crystal	space group	case	functional	remark	result	expt.
Ta2TiC3 (tantalum titanium carbide)	Immm, No. 71	(001) surface plane, 4.7 Å thick	r²SCAN	-	electronic DOS in a window of about ±0.2 eV centered on the Fermi energy 0.660 states/eV per atom	-
InGaTe2	R-3m	(11-20) surface, 6.3 Å film	RPBE	-	electronic DOS in a window of about ±0.2 eV centered on the Fermi energy 0.274 states/eV per atom	-
intermetallic Mg4GaBi	R-3m, No. 166	(11-20) surface plane, 7.0 Å thick	PBE	-	electronic DOS in a window of about ±0.2 eV centered on the Fermi energy 0.492 states/eV per atom	-
intermetallic CoNi3	I4/mmm, No. 139	(100) surface plane, 5.2 Å thick	PBEsol	-	electronic DOS in a window of about ±0.2 eV centered on the Fermi energy 1.514 states/eV per atom; spin polarization near the Fermi level -76.07 %; largest on-site spin moment 1.912 μ_B	-
WZrSi2 (tungsten zirconium silicide)	-	(010) slab, film thickness ~10 Å, plane indexed on the ordered lattice, Hf replacing the outermost Zr atoms	revPBE	-	electronic DOS in a window of about ±0.2 eV centered on the Fermi energy 0.670 states/eV per atom	-
TaC (tantalum carbide)	P63/mmc, No. 194	(11-20) surface plane, 7.4 Å thick	PBE	-	electronic DOS in a window of about ±0.2 eV centered on the Fermi energy 0.549 states/eV per atom	-
HfC (hafnium carbide)	-	(001) slab, ~14 Å thick	LDA	-	electronic DOS in a window of about ±0.2 eV centered on the Fermi energy 0.129 states/eV per atom	-
intermetallic Ni2In3	P-3m1, No. 164	(0001) surface plane, 15.8 Å thick	LDA	-	electronic DOS in a window of about ±0.2 eV centered on the Fermi energy 0.376 states/eV per atom	-
AgCuO4 (silver copper oxide)	Imma, No. 74	(110) surface plane, 4.1 Å thick	PBE+D3(BJ)	-	electronic DOS in a window of about ±0.2 eV centered on the Fermi energy 1.022 states/eV per atom	-
MoGeSi	Cmcm, No. 63	(001) surface plane, 11.6 Å thick	PBE	-	electronic DOS in a window of about ±0.2 eV centered on the Fermi energy 0.572 states/eV per atom	-
intermetallic GaAl6	C2/m, No. 12	(100) surface plane, 4.7 Å thick	LDA	-	electronic DOS in a window of about ±0.2 eV centered on the Fermi energy 0.453 states/eV per atom	-
orthorhombic PtSi	-	(010) surface plane, 3.6 Å thick	PBEsol	doubtful	electronic DOS in a window of about ±0.2 eV centered on the Fermi energy 0.617 states/eV per atom	-
intermetallic VMoPt4	C2/m, No. 12	-	LDA	-	electronic DOS in a window of about ±0.2 eV centered on the Fermi energy 0.653 states/eV per atom	-
EuAl2Si2 (europium aluminum silicide)	P-3m1, No. 164	(11-20) surface plane, 4.2 Å thick	PBE	doubtful	electronic DOS in a window of about ±0.2 eV centered on the Fermi energy 0.599 states/eV per atom; spin polarization near the Fermi level 80.68 %	-
MoP4 (molybdenum phosphide)	C2/c, No. 15	-	PBE	-	electronic DOS in a window of about ±0.2 eV centered on the Fermi energy 0.093 states/eV per atom	-
intermetallic Ni3In2Bi2	C2/m, No. 12	-	r²SCAN	-	electronic DOS in a window of about ±0.2 eV centered on the Fermi energy 0.509 states/eV per atom	-
GdYGe2	Amm2	(010) surface, 4.3 Å film	r²SCAN	doubtful	electronic DOS in a window of about ±0.2 eV centered on the Fermi energy 0.451 states/eV per atom; spin polarization near the Fermi level 9.37 %	-
Mo2C (molybdenum carbide)	Pbcn, No. 60	(010) surface plane, 12.1 Å thick	PBE	-	electronic DOS in a window of about ±0.2 eV centered on the Fermi energy 0.658 states/eV per atom	-
intermetallic BaSn5	P6/mmm, No. 191	(11-20) surface plane, 10.7 Å thick	r²SCAN+rVV10	doubtful	electronic DOS in a window of about ±0.2 eV centered on the Fermi energy 0.388 states/eV per atom	-
NbWS4 (niobium tungsten sulfide)	Pm, No. 6	two-dimensional structure, N = 2 layers	PBE+D3(BJ)	-	electronic DOS in a window of about ±0.2 eV centered on the Fermi energy 0.368 states/eV per atom	-
rock-salt TiN	-	(001) surface plane, 4.2 Å thick	r²SCAN	-	electronic DOS in a window of about ±0.2 eV centered on the Fermi energy 0.525 states/eV per atom	-
MgAl2Si2 (magnesium aluminum silicide)	P-3m1, No. 164	(11-20) surface plane, 8.1 Å thick	LDA	-	electronic DOS in a window of about ±0.2 eV centered on the Fermi energy 0.132 states/eV per atom	-
Mn	Fm-3m, No. 225	(001) surface plane, 13.8 Å thick	PBEsol	doubtful	electronic DOS in a window of about ±0.2 eV centered on the Fermi energy 1.610 states/eV per atom	-
intermetallic CoCuSn2	P-3m1, No. 164	(10-10) surface plane, 6.9 Å thick	RPBE	-	electronic DOS in a window of about ±0.2 eV centered on the Fermi energy 0.669 states/eV per atom	-
beta-FeB	-	-	RPBE	-	electronic DOS in a window of about ±0.2 eV centered on the Fermi energy 0.784 states/eV per atom; spin polarization near the Fermi level -69.87 %; largest on-site spin moment 1.262 μ_B	ordered moment = 1.1 μB (for Fe, 4 K, magnetisation)
TiIrO4 (titanium iridium oxide)	-	(100) slab, film thickness ca. 10 Å, Miller indices {110} in the underlying tetragonal lattice, Se substitution at the outermost O positions	vdW-DF-C09	-	electronic DOS in a window of about ±0.2 eV centered on the Fermi energy 0.629 states/eV per atom	-
intermetallic PdNi	R-3m, No. 166	-	PBE	-	electronic DOS in a window of about ±0.2 eV centered on the Fermi energy 1.625 states/eV per atom; average vF 2.797 10⁵ m/s; spin polarization near the Fermi level -77.76 %; largest on-site spin moment 0.803 μ_B	-
WMoSi4	-	(100) film, about 8 Å thick ({001} on the underlying tetragonal axes)	PBE	-	electronic DOS in a window of about ±0.2 eV centered on the Fermi energy 0.546 states/eV per atom	-
Mn2As (manganese arsenide)	P4/nmm, No. 129	-	WC	-	electronic DOS in a window of about ±0.2 eV centered on the Fermi energy 0.524 states/eV per atom; spin polarization near the Fermi level -42.99 %; largest on-site spin moment 3.036 μ_B	ordered moment = 3.5 μB (Cu2Sb (C38) type, for Mn, 298 K, B site, neutron diffraction)
B2 TiOs	Pm-3m, No. 221	(110) surface plane, 13.0 Å thick	PBEsol	-	electronic DOS in a window of about ±0.2 eV centered on the Fermi energy 0.604 states/eV per atom	-
CoPd	R-3m	(10-10) surface, 5.3 Å film	PBEsol	-	electronic DOS in a window of about ±0.2 eV centered on the Fermi energy 1.191 states/eV per atom; spin polarization near the Fermi level -73.12 %; largest on-site spin moment 1.965 μ_B	-
Ir2AlSi2	P-3m1	(10-10) surface, 7.1 Å film	PBE	-	electronic DOS in a window of about ±0.2 eV centered on the Fermi energy 0.347 states/eV per atom	-